DFT results

Al3Ga3P2As2Sb2 (Pc), 2 + 2 superlattice by DFT-PBEsol → volume 23.8 Å³/atom
HgCuLi$_2$Sb$_2$ (P3m1), SL with (m, n) = (4, 4) by PBE+D3(BJ) → volume 20.6 Å³/atom
PtPdSi$_2$ (Pmn2$_1$), SL with (m, n) = (2, 2) by DFT-PBEsol → volume 14.7 Å³/atom
Zr$_4$CN$_3$ (C2/m) by PET-OMAD-S (machine-learned potential) → volume 12.0 Å³/atom
PbHgO$_3$ (R$\bar{3}$c) by DFT-PBEsol → volume 14.1 Å³/atom
rocksalt hafnium nitride by DFT-PBEsol (remark: doubtful) → volume 11.4 Å³/atom; vs experimental value: volume = 11.53 Å³/atom (diffraction)
InPdNiAu (P3m1) by PET-OMat-S (machine-learned potential) → volume 16.7 Å³/atom
Pd$_2$GeSi (Pmn2$_1$) by DFT-PBEsol → volume 15.2 Å³/atom
VLi$_2$S$_2$ (Fmm2) by DFT-PBEsol → volume 16.5 Å³/atom
SnZrSrBaO$_6$ (Pmm2), SL with (m, n) = (2, 2) by DFT-PBE → volume 14.6 Å³/atom
Mn₂CuCoSn₂ (P6̄m2) by PET-OMat-S (machine-learned potential) → volume 15.4 Å³/atom
Fe$_2$PtNi (P4/mmm), SL with (m, n) = (3, 3) by DFT-PBE → volume 12.7 Å³/atom